{"compound": "Ga2 Ni3 Te2", "space_group": "R-3m", "method": "DFT (r2SCAN)", "stiffness coefficient c11 [GPa]": 118, "stiffness coefficient c12 [GPa]": 50.2, "stiffness coefficient c13 [GPa]": 25.0, "stiffness coefficient c33 [GPa]": 23.5, "stiffness coefficient c44 [GPa]": 20.2, "stiffness coefficient c14 [GPa]": -5.3}
{"compound": "As1 Sc5 Se5", "space_group": "C2/m", "method": "DFT (r2SCAN)", "interband imaginary permittivity ε″ at 0.5 eV": 7.1, "interband imaginary permittivity ε″ at 0.75 eV": 11, "interband imaginary permittivity ε″ at 1 eV": 5.6, "interband imaginary permittivity ε″ at 1.25 eV": 2.6, "interband imaginary permittivity ε″ at 1.5 eV": 1.6, "interband imaginary permittivity ε″ at 2 eV": 2.3}
{"compound": "C10H14Cl2N4OZn", "space_group": "P-1", "method": "r2SCAN+rVV10", "distance between the nearest zinc and chlorine atoms [Å]": 2.21}
{"compound": "palladous nitrate", "space_group": "P21/c", "method": "hybrid DFT (HSE06)", "calculated bandgap [eV]": 3.54}
{"compound": "Ca1 Ge3 Pd1", "space_group": "P2/m", "method": "DFT (r2SCAN)", "E_f [eV/atom]": -0.49}
{"compound": "Au1 Ba2 Mg1 Pt1", "space_group": "P4/nmm", "method": "DFT (r2SCAN)", "⟨q_Bader⟩(Ba) [e]": 1.23, "⟨q_Bader⟩(Mg) [e]": 1.42, "⟨q_Bader⟩(Pt) [e]": -1.51, "⟨q_Bader⟩(Au) [e]": -2.36}
{"compound": "Cd1 Hg1 Rb2 Sb2", "space_group": "P-6m2", "method": "r2SCAN+rVV10", "incompressibility [GPa]": 25}
{"compound": "w-boron monoarsenide", "method": "r2SCAN shifted to the HSE06 gap", "ordinary-ray index of refraction at a wavelength of 589 nm": 3.03, "refractive index along the c axis at 589 nm": 3.14, "measured": "BAs (F-43m): refractive index = 3.29 (at 657 nm, Fabry-Perot interference)"}
{"compound": "La6Ag5Au", "space_group": "Cmmm", "method": "DFT (r2SCAN)", "⟨q_Bader⟩(La) [e]": 1.35, "⟨q_Bader⟩(Ag) [e]": -1.28, "⟨q_Bader⟩(Au) [e]": -1.72}
{"compound": "Ca2 Pd4 Zn3", "space_group": "Cmce", "method": "DFT (r2SCAN)", "Pd 4d orbital occupancy per atom": 9.6, "mean energy of the filled palladium 4d states measured from the Fermi level [eV]": -2.98, "Zn 3d orbital occupancy per atom": 10, "mean energy of the filled zinc 3d states measured from the Fermi level [eV]": -7.23}
{"compound": "O5 Sc6", "space_group": "C2/m", "method": "DFT (r2SCAN)", "modulus of elasticity in shear [GPa]": 84.3, "Young's modulus [GPa]": 216, "Poisson's ratio σ": 0.28, "density ρ [g/cm³]": 4.37, "bulk modulus under hydrostatic loading [GPa]": 166, "universal anisotropy index A^U": 0.07}
{"compound": "Ga1 La3 Zn2", "space_group": "P4/mmm", "method": "DFT (r2SCAN)", "resistivity–mean free path product along the worst axis [×10⁻¹⁶ Ω m²]": 16.8, "current spin polarisation P [%]": -6}
{"compound": "Ca8 In1 Pt2", "space_group": "C2/m", "method": "DFT (r2SCAN)", "distance between the nearest calcium and platinum atoms [Å]": 2.99, "distance between the nearest calcium and indium atoms [Å]": 3.31}
{"compound": "Ba1 Hf1 O8 P2", "space_group": "P-3m1", "method": "DFT (r2SCAN)", "calculated logarithmic volume derivative of the minimum direct bandgap [eV]": 0.57, "bulk modulus under hydrostatic loading [GPa]": 65.6}
{"compound": "Ho1 Pt2", "space_group": "Fd-3m", "method": "DFT (r2SCAN)", "stiffness coefficient c11 [GPa]": 265, "stiffness coefficient c12 [GPa]": 143, "stiffness coefficient c44 [GPa]": 99.8}
{"compound": "YSc4Pd5", "space_group": "P4/mmm", "method": "DFT (r2SCAN)", "optical reflectivity R at 450 nm [%]": 28, "optical reflectivity R at 550 nm [%]": 42, "optical reflectivity R at 633 nm [%]": 59, "optical reflectivity R at 650 nm [%]": 62}
{"compound": "Al1 Ga2 Zn9", "space_group": "P4/mmm", "method": "DFT (r2SCAN)", "⟨q_Bader⟩(Zn) [e]": -0.05, "⟨q_Bader⟩(Ga) [e]": -0.12, "⟨q_Bader⟩(Al) [e]": 0.73}
{"compound": "Fr2 Mn1 O4 Rb1", "space_group": "Imm2", "method": "r2SCAN+U", "magnetization M [μB/atom]": 0.00}
{"compound": "indium telluride chloride", "space_group": "P21/c", "method": "r2SCAN+rVV10", "stiffness coefficient c44 [GPa]": 14.2, "stiffness coefficient c55 [GPa]": 6.4, "stiffness coefficient c66 [GPa]": 14.7, "stiffness coefficient c15 [GPa]": -2.6, "stiffness coefficient c25 [GPa]": -1.4, "stiffness coefficient c35 [GPa]": -0.7}
{"compound": "Ga2 La1 Pd2", "space_group": "P4/nmm", "method": "DFT (r2SCAN)", "CIE L*": 82, "colour parameter a*": 0.00, "CIE b*": 14, "chroma (C*ab)": 14}
{"compound": "In2 La1 Pd4 Sr1", "space_group": "P-6m2", "method": "DFT (r2SCAN)", "volume per atom [Å³ per atom]": 22.8}
{"compound": "C20H12CuN2O4", "space_group": "C2/c", "method": "r2SCAN+rVV10", "electron effective mass me* along the a direction [m₀]": 8.5, "me*[010] [m₀]": 11}
{"compound": "Ga7 Ni5 Y1", "space_group": "Imm2", "method": "DFT (r2SCAN)", "density of electronic states at εF [per eV per atom]": 0.35}
{"compound": "Y2NiPt3In2", "space_group": "P3m1", "method": "DFT (r2SCAN)", "main component Vzz of the EFG tensor at Ni [×10²¹ V/m²]": -4.98, "EFG asymmetry parameter η at the Ni site": 0.00, "absolute value of eQV_zz/h at the nickel nucleus [MHz]": 19.5, "highest nuclear quadrupole resonance frequency of nickel [MHz]": 9.76}
{"compound": "Cd1 Ge1 O5 Pb1", "space_group": "C2/c", "method": "DFT (r2SCAN)", "Ge 4s orbital occupancy per atom": 0.5, "germanium 4s band centre (filled states only, valence band top at zero) [eV]": -6.59, "Ge 4p orbital occupancy per atom": 1.0, "germanium 4p band centre (filled states only, valence band top at zero) [eV]": -3.45, "O 2p orbital occupancy per atom": 5.0, "oxygen 2p band centre (filled states only, valence band top at zero) [eV]": -1.93}
{"compound": "burnt lime", "method": "GW (G0W0 from r2SCAN)", "calculated minimum vertical gap between the valence and conduction bands [eV]": 6.90, "QP weight at the VBM": 0.77, "quasiparticle weight at the conduction band minimum": 0.84, "measured": "smallest direct gap = 6.88 eV (NaCl type, single crystal, 2 K, direct gap at X point)"}
{"compound": "Cd1 Li1 Sr3", "space_group": "Cmcm", "method": "DFT (r2SCAN)", "unscreened Drude plasma frequency ħω_p [eV]": 3.16, "lowest bare plasma energy over all polarisations [eV]": 2.81, "first (lowest) plasmon energy [eV]": 6.14, "plasmonic quality factor −ε1/ε2 at 633 nm": 1.4, "solar absorptivity of the opaque material [%]": 35, "light transmittance τv of a 10 nm layer [%]": 63}
{"compound": "PrNi2", "space_group": "Fd-3m", "method": "DFT (r2SCAN)", "CIE L*": 82, "colour parameter a*": -1, "CIE b*": -2, "chroma (C*ab)": 2}
{"compound": "Cd2 Gd1", "space_group": "P6/mmm", "method": "DFT (r2SCAN)", "small-sphere absorption in water over the 400–700 nm range [μm²/μm³]": 22, "small-sphere absorption in water over the 700–1350 nm range [μm²/μm³]": 5.5}
{"compound": "manganese hexafluorozirconate", "space_group": "C2/m", "method": "r2SCAN+U+rVV10", "absolute difference between majority- and minority-spin VBM energies [eV]": 2.85, "CBM offset between the two spin channels [eV]": 0.06}
{"compound": "Ca1 F4 Pd1", "space_group": "P21/c", "method": "DFT (r2SCAN)", "volume per atom [Å³ per atom]": 13.6}
{"compound": "Ni12 P7 Tb2", "space_group": "P-6", "method": "DFT (r2SCAN)", "E_f [eV/atom]": -0.82}